DFT results

CaZrH6 (Fm-3m) by GGA-PBEsol => mean electron effective mass 1.28 m_e
ZnV2O6 (Amm2), (001)-plane biaxial strain: +2% by HSE => computed band gap 3.4 eV; vs measured: unstrained ZnV2O6 (C2/m): band gap 2.09 eV (powder, diffuse reflectance)
Bi2O2Te (I4/mmm) by r²SCAN => lowest optical phonon at the zone centre (negative if imaginary) 20.49 cm⁻¹
YbCo2 (Fd-3m), (001)-plane biaxial strain: +2% by SevenNet-0 (machine-learned potential) => volume 15 Å³/atom; vs measured: unstrained YbCo2 (Fd-3m): volume 15.04 Å³/atom (diffraction)